According to GGA-PBE, SiGe5N8 [R-3m] has an electron effective mass of 0.32 m_e. According to PET-OMat-S (machine-learned potential), ordered Zr₀.₅Ti₀.₅Si(1 0 0) [Pmn2₁] (9.3 Å thick film) has a surface energy of 1.80 J m-2. In experiments on GaAs (F-43m), the electron affinity is 4.07 eV (p-type). At the PBE+D3(BJ) level, wurtzite gallium(III) arsenide(112̄0) (4.1 Å thick film) shows a CBM depth below vacuum of 3.69 eV. At the GGA-PBEsol level, a neutral Si monovacancy (site 3 of 3) in SnSi₅Ge₆ [Pmm2] (supercell size: 24 atoms) shows a mean outward displacement of first-shell atoms from the defect site of -0.206 Å and a maximum host-atom displacement Δr_max of 0.354 Å. According to GGA-PBE, a neutral B antisite on the Ga site in GaAl₂BN₄ [Fmm2] (supercell size: 32 atoms) has a calculated widest band gap in the vicinity of the Fermi level of 2.282 eV and a calculated gap between the highest occupied and lowest unoccupied levels of 2.282 eV. At the GGA-PBEsol level, 211 MAX phase Zr₂CAl(101̄0) (11.4 Å thick film) shows a surface energy of 2.38 J m-2. At the GGA-PBEsol level, a neutral Zn monovacancy (site 2 of 2) in ordered Mg₀.₂₅Zn₀.₇₅Te [I4̄2m] (supercell size: 32 atoms) shows a mean outward displacement of first-shell atoms from the defect site of -0.186 Å and a maximum host-atom displacement Δr_max of 0.199 Å. According to r2SCAN meta-GGA, Sb substituting for Sn in K2SnAs2 [C2/c] (1 in 6) has a unit cell dimension a of 10.04 Å, a cell length b of 13.54 Å, a length of lattice vector c of 6.949 Å, an average distance from the impurity site to the 4 nearest atoms of 2.715 Å and a relative change in mean atomic volume of 0.513 %. According to r2SCAN meta-GGA, a neutral N interstitial in rock-salt zirconium mononitride [Fm3̄m] (in the zirconium-rich limit, using a cell of 32 atoms) (remark: doubtful) has a formation energy E_f of 6.59 eV. At the r2SCAN meta-GGA level, TiNbCN(0 1 0) [C2/m] (6.1 Å thick film) shows a surface energy of 3.06 J m-2. In experiments on Si3N4 (amorphous), the electron affinity is 2.1 eV. According to PBE0@PBE, the (0001) surface of β-Si3N4 [P63/m] (4.4 Å film) has a CBM depth below vacuum of 3.80 eV. As measured, undoped SiC (4H, P63mc) has a band gap of 3.2 eV (scanning tunnelling spectroscopy). At the HSE06 hybrid DFT level, N incorporated on the C sublattice (site 2 of 2) in 4H-silicon carbide (on 1 of 16 sublattice sites) shows a calculated widest band gap in the vicinity of the Fermi level of 2.171 eV and a calculated gap between the highest occupied and lowest unoccupied levels of 0.000 eV. At the HSE06 hybrid DFT level, Ga₂AlP₂Sb(112̄0) [P3m1] (6.1 Å thick film) shows a calculated minimum direct energy gap of 0.890 eV. At the GGA-PBE level, wurtzite magnesium telluride(101̄0) (4.0 Å thick film) shows a surface energy of 0.28 J m-2. At the PET-OMat-S+D3(BJ) (machine-learned potential) level, a two-dimensional (2D) nanosheet of ZnSn₃O₄ [I4mm] (N = 3 layers) shows a cleavage energy of 0.42 J m-2. At the GGA-PBE level, Co2Pd [P-3m1] shows a unit cell dimension a of 2.629 Å and a length of lattice vector c of 6.301 Å. In experiments on undoped RuSb2 (orthorhombic marcasite-type, Pnnm), the band gap is 0.29 eV (single crystal, electrical resistivity). At the HSEsol level, Bi incorporated on the Sb sublattice in marcasite-type ruthenium diantimonide (on 1 of 16 sublattice sites) shows a calculated widest band gap in the vicinity of the Fermi level of 0.447 eV and a calculated gap between the highest occupied and lowest unoccupied levels of 0.447 eV. At the AM05 level, a two-dimensional (2D) nanosheet of ordered W₀.₅Mo₀.₅Te₂ [Cm] (N = 3 layers) (remark: doubtful) shows a CBM depth below vacuum of 3.88 eV. At the GGA-PBE level, the (11-20) surface of NbSiC2 [R3m] (8.0 Å film) shows a WF of 3.98 eV. According to WC, a neutral Ru antisite on the Al site in RuAl₂ [I4/mmm] (supercell size: 27 atoms) has a calculated gap between the highest occupied and lowest unoccupied levels of 0.000 eV. At the GGA-PBEsol level, Hg incorporated on the La sublattice in AuLaO₂ [P6₃/mmc] (on 1 of 8 sublattice sites) shows a substitution energy of 9.29 eV. Experiment gives Au (Fm-3m) a mean surface energy of 1.39 J/m² (polycrystal). At the GGA-PBE level, hcp gold(0001) (7.3 Å thick film) (remark: doubtful: it includes the strain energy of another functional's geometry) shows a surface energy of 0.62 J m-2. According to PBE+D3(BJ), a two-dimensional (2D) nanosheet of Ta₂WS₆ [Cm] (N = 2 layers) has an average DOS within approximately ±0.2 eV of the Fermi level of 0.539 states/eV per atom. At the PBE+D3(BJ) level, PbCdTe₂ [R3m] shows a ΔEf of -0.14 eV atom⁻¹. At the LAK level, ordered In₀.₅Ga₀.₅Sb [P3m1] (remark: doubtful: it includes the strain energy of another functional's geometry) shows a ΔEf of -0.24 eV atom⁻¹. At the rev-vdW-DF2 level, a two-dimensional (2D) nanosheet of SnBiSbTe₄ [R3m] (1-layer) shows a valence band maximum below the vacuum level of 5.21 eV. According to rSCAN, Br substituting for Te (next to 3 Ag and 1 As) in AgCuAs2Te2 [Pmn21] (1 in 8) has an average DOS within approximately ±0.4 eV of the Fermi level of 0.282 states/eV per atom. According to GGA-PBE, La₄S₅O [Cm] has a calculated VBM–CBM gap of 2.16 eV. At the GGA-PBE level, a neutral Pt vacancy in PdPtTe2Se2 [P3m1] (24-atom cell) shows an average DOS within approximately ±0.4 eV of the Fermi level of 0.414 states/eV per atom. At the MEAM (force field) level, the (10-10) surface of TiNi2Al3 [P-3m1] (7.2 Å film) shows a surface energy of 1.26 J m-2. According to rev-vdW-DF2, a neutral Sb-on-Ge antisite in GeSb2Se4 [R3m] (28-atom cell, from the pure elements) has a formation energy E_f of 0.28 eV. At the mBJ level, In incorporated on the Mg sublattice in MgNi₂O₄ [I4₁/a] (on 1 of 4 sublattice sites) shows a calculated widest band gap in the vicinity of the Fermi level of 1.063 eV and a calculated gap between the highest occupied and lowest unoccupied levels of 0.000 eV.